Computed values

1. K3MoF6 (potassium hexafluoromolybdate(III)) (Fm-3m): DFT-PBE highest spin moment of any atom 1.682 μB
2. V6GaAl5 (C2/m): PET-OMAD-S (machine-learned potential) (remark: doubtful: it relaxed to a cell whose proportions differ from the given one's by over 8%) E_form -0.21 eV atom⁻¹
3. Si3Sb4 (I-43d): DFT-PBE G_Hill 6.58 GPa, Young's modulus (Voigt–Reuss–Hill average) 18.07 GPa, elastic stiffness constant C11 28.06 GPa, elastic stiffness constant C12 21.52 GPa, elastic stiffness constant C44 10.47 GPa
4. AlGa5P4As2 (Cm), (100) biaxial strain, ε∥ = -4.5%, ε⊥ = 0: GFN1-xTB (tight binding) ΔE vs. the undeformed cell 47.27 meV/atom, average in-plane stress (σxx + σyy)/2 (tensile > 0) -8.365 GPa
5. ScAlO3 (I4/mcm): DFT-PBEsol cell volume per atom 9.3 Å³ per atom [lab value: ScAlO3 (Pnma): volume = 9.30 Å³/atom (293 K, diffraction)]
6. AlTaO4 (aluminum tantalate) (C2/c), +0.75% (001) biaxial strain: HSE06@PBE calculated energy gap 5.30 eV
7. Hf2ZrNbO8 (P-4m2), -1% biaxial strain in the (110) plane: DFT-PBEsol out-of-plane strain normal to (110) 0.494 %
8. In2BAs3 (Imm2): DFT-r2SCAN cell volume per atom 22.8 Å³ per atom
9. CrMnLiF6 (P4_2nm): PBE+U unit-cell parameter a 4.801 Å, cell length c 9.454 Å
10. Sc2GaBN4 (P3m1): GW (G₀W₀@PBE) calculated energy gap 3.41 eV
11. RbTl5Cl5Br (Pmmm), (001) biaxial strain, ε∥ = -2.4%, ε⊥ = 0: DFT-PBE calculated Eg^dir 2.474 eV
12. LiZn (Pm-3m): optB86b-vdW DOS near EF (about ±0.2 eV) 0.318 states/eV per atom, average Fermi velocity 10.44 10⁵ m/s
13. In3Ga5Sb8 (Pm), +0.5% uniaxial strain along [001]: DFT-PBE unit-cell parameter a 7.811 Å, cell length b 4.506 Å, cell length c 15.03 Å, ρ 5.319 g/cm³, average distance from each atom to its closest neighbor 2.726 Å, minimum first-shell coordination distance d_min of Ga 2.674 Å
14. ordered Ba0.5Sr0.5HfO3 (P4/mmm): DFT-PBEsol (remark: doubtful) direction-averaged hole mass mh (harmonic mean) 1.245 m0
15. vanadium dioxide(B): DFT-PBEsol mean radius of the first coordination shell around the vanadium site 1.902 Å
16. Ga2ScYN4 (R-3m): rVV10 conduction-band effective mass 0.46 m0
17. AlB5N6 (Amm2), at 4 GPa: rev-vdW-DF2 calculated Eg^dir 2.712 eV
18. ordered Hf0.5Ti0.5C (P4/mmm): DFT-r2SCAN E_form -1.04 eV atom⁻¹
19. Si2GeO6 (C2): RPBE cell volume per atom 13.7 Å³ per atom
20. β-gallium nitride, +2.25% uniaxial deformation along [001], cell otherwise fixed: DFT (LDA) average high-frequency dielectric constant 6.333, long-wavelength refractive index n∞ averaged over polarisation directions 2.517 [lab value: unstrained GaN (zinc blende, F-43m): electronic permittivity = 5.35 (single crystal, 300 K); unstrained GaN (zincblende, F-43m): refractive index = 2.5 (at 413 nm)]
21. HfVCN (I-4m2), keeping the TiHfCN lattice: MS2 DOS near EF (about ±0.2 eV) 0.444 states/eV per atom
22. Cd2BeO3 (Imm2): DFT-PBE calculated energy gap 0.49 eV
23. SnHfS4, atomically thin sheet: AM05 IP 6.45 eV
24. hexagonal diamond silicon (P6_3/mmc): DFT-HSE06 calculated Eg^dir 1.648 eV [lab value: Si (diamond, Fd-3m): smallest direct gap = 3.35 eV (0 K, at zone centre)]
25. zinc blende scandium nitride: B3LYP calculated energy gap 4.07 eV [lab value: ScN (Fm-3m): band gap = 0.9 eV]
26. Sn2Ag3Zr3 (P4mm): PET-OMat-S (machine-learned potential) E_form -0.24 eV atom⁻¹
27. HfZr5Ti4Si6 (Amm2), +1% biaxial strain in the (001) plane: DFT-PBE DOS near EF (about ±0.4 eV) 0.619 states/eV per atom, ΔE vs. the undeformed cell 2.554 meV/atom, average in-plane stress (σxx + σyy)/2 (tensile > 0) 2.720 GPa
28. NiSi (nickel monosilicide) (Pmmn), +0.75% (001) biaxial strain: DFT-PBE DOS near EF (about ±0.2 eV) 0.296 states/eV per atom, average Fermi velocity 5.738 10⁵ m/s, ΔE vs. the undeformed cell 1.203 meV/atom, average in-plane stress (σxx + σyy)/2 (tensile > 0) 2.256 GPa
29. CrMnO3 (R3): PET-OMat-S (machine-learned potential) G_Hill 79.36 GPa, Young's modulus (Voigt–Reuss–Hill average) 206.6 GPa, elastic stiffness constant C11 289.2 GPa, elastic stiffness constant C12 137.7 GPa, elastic stiffness constant C13 112.3 GPa, elastic stiffness constant C33 263.8 GPa
30. Cd4SSe2Te (Pm), -1.5% uniaxial strain along [010]: DFT-PBE ΔE vs. the undeformed cell 1.030 meV/atom, uniaxial tensile stress (negative in compression) -0.628 GPa
31. Sn2LaNaO6 (Fm-3m): MACE-MPA-0+D3(BJ) (machine-learned potential) lowest zone-center optical phonon frequency (negative if imaginary) -243.4 1/cm
32. YGe2InTe5 (P3m1): DFT (LDA) E_form -0.49 eV atom⁻¹